First-principles data

| compound | space group | case | method | result | experimental value |
|---|---|---|---|---|---|
| Co3VSe6 | #148 | - | r²SCAN | largest spin moment on one atom 1.815 μB | - |
| CrRbSe2 | #166 | +−+− spin arrangement | PBEsol+SOC | largest spin moment on one atom 2.877 μB; largest orbital moment on one atom, in size 0.002 μB; energy relative to the parallel start 69.81 meV per Cr atom | - |
| FeGaO3 | P63/mmc | spins 90° spiral | GGA-PBEsol | largest spin moment on one atom 4.058 μB | FeGaO3 (Pc2_1n, Pna21): ordered moment = 4.5 μB (for Fe, Fe2 site) |
| NbVO4 | Pmc21 | - | HSEsol | largest spin moment on one atom 1.610 μB | - |
| nickel(II) niobate (NiNb2O6) | #113 | - | r²SCAN | largest spin moment on one atom 1.660 μB; energy relative to the Cmmm order -37.16 meV/atom | - |
| FeAuClBr3 | #1 | - | HSE06+D3 | largest spin moment on one atom 3.949 μB | - |
| AuCr2Se4 | #227 | collinear uudd ordering | DFT-LDA | largest spin moment on one atom 2.478 μB; energy relative to the parallel start 99.52 meV per Cr atom | - |
| nickelous fluoride (NiF2) | #205 | keeping the PdF2 lattice | r²SCAN | largest spin moment on one atom 1.800 μB | unstrained NiF2 (rutile, P42/mnm): ordered moment = 1.99 μB (powder, for Ni, neutron diffraction) |